Calculated properties

lawsonite (CaAl2Si2O7(OH)2·H2O) (Cmcm) / r2SCAN+D3 / lattice parameter a: 5.799 Å / cell length b: 8.791 Å / lattice parameter c: 13.101 Å [observed: a = 5.854, b = 8.797, c = 13.139 Å (diffraction, on the paper's own axes)]
chlorargyrite (AgCl) / DFT (r2SCAN) / lattice parameter a: 5.545 Å [observed: a = 5.54 Å (sodium chloride structure, 298 K)]
L10 MnPt / r2SCANh / lattice parameter a: 2.858 Å / lattice parameter c: 3.642 Å [observed: a = 2.83, c = 3.665 Å (L1_0, primitive tetragonal cell)]
Heusler Ni2TiGa / revPBE / lattice parameter a: 5.932 Å [observed: a = 5.88 Å (diffraction)]
BiSeI (Pnma) / r2SCAN+D3 / lattice parameter a: 8.816 Å / cell length b: 4.228 Å / lattice parameter c: 10.699 Å [observed: a = 8.707, b = 4.22, c = 10.584 Å (on the paper's own axes)]
3R-ZrCl2 (R3m) / optB88-vdW / lattice parameter a: 3.402 Å / lattice parameter c: 19.413 Å [observed: a = 3.382, c = 19.38 Å (diffraction)]
U3Si (I4/mcm) / revPBE / lattice parameter a: 6.034 Å / lattice parameter c: 8.556 Å [observed: a = 6.029, c = 8.697 Å (U3Si type, body-centered tetragonal)]
Ir2S3 (Pbcn) / DFT-PBE / lattice parameter a: 8.532 Å / cell length b: 6.060 Å / lattice parameter c: 6.191 Å
C15 CsBi2 / rVV10 / lattice parameter a: 9.835 Å [observed: a = 9.76 Å (C15 Cu2Mg type)]
Pd2ZrIn (Fm-3m) / HSEsol / lattice parameter a: 6.515 Å [observed: a = 6.536 Å (polycrystal, powder XRD)]
CeS (Fm-3m) / AM05 / lattice parameter a: 5.603 Å [observed: a = 5.79 Å (cubic)]
rock-salt BaTe (Fm-3m) / RPBE / lattice parameter a: 7.168 Å [observed: a = 7 Å (cF8)]
rock-salt LaSe (Fm-3m) / MS2 / lattice parameter a: 6.060 Å [observed: a = 6.06 Å (rock-salt)]
CsAg5Te3 (P4_2/mnm) / optB86b-vdW / lattice parameter a: 14.616 Å / lattice parameter c: 4.551 Å [observed: a = 14.672, c = 4.601 Å (diffraction)]
C15 ZrMo2 / DFT (LDA) / lattice parameter a: 7.484 Å [observed: a = 7.591 Å (Laves)]
matlockite-type BaClF (P4/nmm) / RPBE / lattice parameter a: 4.521 Å / lattice parameter c: 7.495 Å [observed: a = 4.394 Å]